crystal & space group & case & functional & atomic volume [Å³ per atom] & experimental value \\
\hline
rhombohedral BiOF & R$\bar{3}$m & at 6 GPa & r2SCAN & 14.6 & BiOF (P4/nmm) at ambient pressure: volume = 14.66 Å³/atom (diffraction) \\
tetragonal Nb$_{7}$Cr & I4/mmm & - & PBEsol & 16.7 & - \\